{"formula": "Zr4Ta2C5(010) surface", "sg": "#12", "case": "9.7 Å thick film", "xc": "DFT-LDA", "near-Fermi-level density of states (DOS, window half-width ≈ 0.2 eV) [states/eV per atom]": 0.578}
{"formula": "stibnite Sb2S3", "sg": "Pnma", "case": "V substituting for Sb (3-fold site), 1 in 16", "xc": "HSE", "remark": "doubtful: it includes the strain energy of another functional's geometry", "energy of substitution [eV]": -1.83}
{"formula": "Ca2ZnO3(010) surface", "sg": "#71", "case": "14.0 Å thick film", "xc": "GGA-PBEsol", "E_vac − E_CBM [eV]": 1.73}
{"formula": "ZrPd2Ag", "sg": "#123", "case": "neutral Zr-on-Pd antisite defect (Zr_Pd), 32-atom supercell, elemental reference states", "xc": "r²SCAN", "E_f [eV]": 2.22}
{"formula": "β-niobium subcarbide", "case": "substitutional Cd impurity at the Nb site (Cd_Nb), 1/18 substitution", "xc": "r²SCAN", "lattice parameter a [Å]": 5.440, "c-axis length [Å]": 4.964, "doped-site bond distance d_avg, averaged over the 3 nearest neighbours [Å]": 2.359, "volume change per atom [%]": 0.746}
{"formula": "Ca2RuIrSn4", "sg": "#6", "xc": "optB88-vdW", "near-Fermi-level density of states (DOS, window half-width ≈ 0.4 eV) [states/eV per atom]": 0.485}
{"formula": "WRhPt14", "sg": "#123", "case": "neutral W-on-Pt antisite defect (W_Pt) (site 2 of 5), 32-atom supercell, elemental reference states", "xc": "PET-OMAD-S (machine-learned potential)", "E_f [eV]": -0.34}
{"formula": "antiperovskite tetracobalt nitride", "case": "substitutional Mg impurity at the Co site (Mg_Co) (12-fold site), Mg doping level: 12.5%", "xc": "DFT-LDA", "near-Fermi-level density of states (DOS, window half-width ≈ 0.4 eV) [states/eV per atom]": 1.042, "spin polarization near the Fermi level [%]": -41.13, "net spin magnetisation per cell [Bohr magnetons]": 8.757, "largest atomic spin magnetic moment [Bohr magnetons]": 1.861}
{"formula": "alpha-rubidium telluride(110) surface", "sg": "#62", "case": "9.4 Å thick film", "xc": "r²SCAN", "surface energy [J m-2]": 0.20}
{"formula": "BaTaO3", "sg": "Pm-3m", "xc": "LAK", "near-Fermi-level density of states (DOS, window half-width ≈ 0.4 eV) [states/eV per atom]": 0.240}
{"formula": "BaSrPd2Pb6", "sg": "#38", "xc": "r²SCAN+SOC", "near-Fermi-level density of states (DOS, window half-width ≈ 0.4 eV) [states/eV per atom]": 0.358}
{"formula": "La3Ir2PtSn3", "sg": "P-62m", "xc": "r²SCAN", "lattice parameter a [Å]": 7.573, "c-axis length [Å]": 4.218, "ρ_calc [g/cm^3]": 10.72, "⟨dNN⟩ [Å]": 2.938, "min. internuclear distance [Å]": 2.842}
{"formula": "Mo2S3", "sg": "P21/m", "xc": "SevenNet-l3i5 (machine-learned potential)", "cell volume per atom [Å^3/atom]": 16.8, "observed": "volume = 16.48 Å³/atom (diffraction)"}
{"formula": "Ba2AuP(110) surface", "sg": "#225", "case": "16.5 Å thick film", "xc": "optB86b-vdW", "remark": "doubtful: it includes the strain energy of another functional's geometry", "surface energy [J m-2]": 0.68}
{"formula": "HfV2P(100) surface", "sg": "#63", "case": "6.7 Å thick film", "xc": "GGA-PBEsol", "surface energy [J m-2]": 2.88}
{"formula": "La3AgO6", "sg": "#10", "case": "substitutional Se impurity at the O site (Se_O) (next to 4 La), Se doping level: 8.33%", "xc": "r²SCAN", "calculated maximum gap around the Fermi energy [eV]": 2.095, "calculated electronic gap between occupied and empty levels [eV]": 0.398}